First-principles data

crystal  space group  case  experiment  method  remark  result
Na6PbO5  I4mm, no. 107  -  volume = 13.72 Å³/atom (diffraction)  PBE  -  V/N 14.3 Å^3/atom
KI  Pm-3m  (110) surface, 9.2 Å film  -  PBE  -  mean nearest-neighbour (NN) spacing 3.710 Å; slab thickness between the outermost nuclei 6.187 Å; shortest interatomic contact 3.654 Å
ordered Sn0.125Si0.375Ge0.5  P-43m, no. 215  Mg_Sn, 1 in 4  -  PBEsol  -  length of lattice vector a 5.673 Å; average distance from the impurity site to the 4 nearest atoms 2.551 Å; volume change per atom -0.160 %
ordered TiSi0.5Ge0.5  Pmmm, no. 47  As_Si, 1 in 8  -  PBE  -  substitutional energy -0.34 eV
SrCuSb  P63/mmc  neutral Cu-on-Sb antisite, 24-atom cell  -  r2SCAN  -  avg. 1NN radial relaxation around the defect (+ outward, − inward) -0.099 Å; displacement d_max of the most displaced host atom 0.099 Å
beta-Sn3N4  P63/m, no. 176  (10-10) face, 7.6 Å film  -  r²SCAN+rVV10  -  CBM depth below vacuum 6.06 eV
Ge3Si  R-3m  -  -  PBEsol  -  length of lattice vector a 3.965 Å; lattice parameter c 38.82 Å; mass density 4.637 g/cm³; mean nearest-neighbour (NN) spacing 2.420 Å; shortest distance between non-H atoms 2.402 Å
Mn2GaAlSn2  P4mm, no. 99  neutral Sn_Ga, 24-atom cell  -  TPSS  -  near-Fermi-level density of states (DOS, window half-width ≈ 0.4 eV) 0.573 states/eV per atom; spin polarization around the Fermi energy -5.01 %; total magnetization of the cell 20.75 Bohr magnetons; largest local magnetic moment (spin contribution) 2.824 Bohr magnetons
PtSeTe  P3m1  -  -  rev-vdW-DF2  -  length of lattice vector a 3.940 Å; lattice parameter c 5.047 Å
Nb6CdIn  Pm-3, no. 200  -  -  vdW-DF-C09  -  near-Fermi-level density of states (DOS, window half-width ≈ 0.4 eV) 1.344 states/eV per atom; Γ-point frequency of the computational cell's topmost phonon branch 213.2 cm⁻¹
VW  Cmmm, no. 65  (010) face, 8.8 Å film  -  PBEsol  -  near-Fermi-level density of states (DOS, window half-width ≈ 0.2 eV) 0.898 states/eV per atom
MnSe  P-3m1  -  -  revTPSS  -  theoretical energy gap between occupied and unoccupied states 0.000 eV
TiAl  P-6m2, no. 187  (11-20) face, 7.2 Å film  -  PBE  -  near-Fermi-level density of states (DOS, window half-width ≈ 0.2 eV) 0.924 states/eV per atom
ilmenite-type LiNbO3  R-3, no. 148  Pb_Li, 1 in 8  undoped LiNbO3 (R3c): band gap = 3.76 eV (powder, diffuse reflectance)  MS2  -  theoretical largest eigenvalue gap in the neighborhood of the Fermi level 2.434 eV; theoretical energy gap between occupied and unoccupied states 0.292 eV
NbMoS4  Cm, no. 8  2D form, 2 layers  -  vdW-DF-C09  -  near-Fermi-level density of states (DOS, window half-width ≈ 0.2 eV) 0.504 states/eV per atom
CoNiB2  P21/m, no. 11  (100) face, 11.1 Å film  -  LDA  doubtful: it includes the strain energy of another functional's geometry  surface energy per unit area 3.09 J/m^2
Hf2ZrTiO8  I-42m, no. 121  -  -  PBE  -  length of lattice vector a 5.045 Å; lattice parameter c 10.51 Å
TiNbAlC  P-6m2  (11-20) surface, 6.1 Å film  -  r2SCAN  -  workfunction 3.35 eV
2H-CuGaO2  P63/mmc, no. 194  N_O, 1 in 16  undoped CuGaO2 (phase not stated): optical gap = 3.6 eV (direct absorption edge, at F and L points)  r2SCAN  -  theoretical largest eigenvalue gap in the neighborhood of the Fermi level 1.127 eV; theoretical energy gap between occupied and unoccupied states 0.000 eV
LaWB4  Cmmm, no. 65  -  -  PBEsol  -  near-Fermi-level density of states (DOS, window half-width ≈ 0.4 eV) 0.148 states/eV per atom
CoNiSi4  P4/mmm, no. 123  neutral Si_Ni, 24-atom cell  -  PBEsol  -  avg. 1NN radial relaxation around the defect (+ outward, − inward) 0.094 Å; displacement d_max of the most displaced host atom 0.094 Å
δ-WN  P-6m2, no. 187  (11-20) face, 9.9 Å film  -  PET-OMat-S (machine-learned potential)  -  surface energy per unit area 1.76 J/m^2
Ag2InGaO4  P2/m, no. 10  -  -  PBE0@PBE  -  theoretical largest eigenvalue gap in the neighborhood of the Fermi level 2.295 eV; theoretical energy gap between occupied and unoccupied states 2.295 eV
MnZn  Pm-3m  -  volume = 14.47 Å³/atom (diffraction)  PBEsol  -  V/N 12.7 Å^3/atom